Computed values

compound & symmetry & system & functional & remark & result & experiment \\
\hline
fcc Co & - & - & DFT-PBEsol & - & density of states within about 0.4 eV of the Fermi level 1.143 states/eV per atom; spin polarisation near the Fermi level -60.83 %; largest spin moment on one atom 1.604 μB & Co (cubic close-packed (fcc), nanocrystalline, Fm-3m): ordered moment 1.8 μB (film, 21.6 nm, for Co, 300 K, SQUID magnetometry) \\
Sb2Se2Te & R3m & sheet, 3 layers & PBE+D2 & doubtful & ionization energy 5.4 eV & - \\
rocksalt TlI & - & - & DFT-PBE & - & lattice constant a 7.112 Å & - \\
Pb4SSe2Te & Pmmm & P substitutional on S, 1 in 4 & DFT-r2SCAN & - & theoretical widest gap near the Fermi level 0.346 eV; theoretical gap between filled and empty levels 0.000 eV & - \\
CsRb4Ca2As3 & I4/mmm & (100) surface, 10.9 Å film & DFT-PBE & - & surface energy 0.2 J/m2 & - \\
Si3GeSn2 & P3m1 & - & DFT-PBE & doubtful & density of states within about 0.2 eV of the Fermi level 0.065 states/eV per atom & - \\
Si3As3N & P63/m & - & PBE+D3 & doubtful: the gap is so narrow that the bands may be inverted & mean electron mass 0.28 m_e & - \\
gray As & R-3m & sheet, 1 layer & DFT (LDA) & - & ionization energy 5.5 eV & - \\
AlScN2(11-20) & P3m1 & 10.0 Å film & MACE-MPA-0 (machine-learned potential) & - & surface energy 1.4 J/m2 & - \\
B2 FeCo(110) & - & 4.0 Å film & DFT-PBE & - & net moment 2.3 μB/atom & - \\
α-LiAlO2 & R-3m & (11-20) surface, 7.0 Å film & DFT-PBEsol & - & mean distance to the nearest neighbour 1.869 Å; distance between the film's outermost nuclei 5.618 Å; shortest distance between two atoms 1.767 Å & - \\
GaSe & - & sheet & DFT-PBEsol & - & hole mass (harmonic mean over directions) 3.090 m_e & - \\
Cd2I3Cl & R-3m & sheet, 3 layers & MS2 & - & electron affinity 4.2 eV & - \\
zircon-type LuPO4 & I41/amd & neutral O interstitial, 36-atom cell, from the pure elements & DFT-PBEsol & - & defect formation energy 2.3 eV & - \\
Ge3Si3N8 & P-6 & neutral Si-on-Ge antisite, 28-atom cell, from the pure elements & MACE-MPA-0 (machine-learned potential) & - & defect formation energy -2.4 eV & - \\
Ag2ClBr(11-20) & R-3m & 8.1 Å film & DFT-PBE & - & theoretical smallest direct gap 1.151 eV & - \\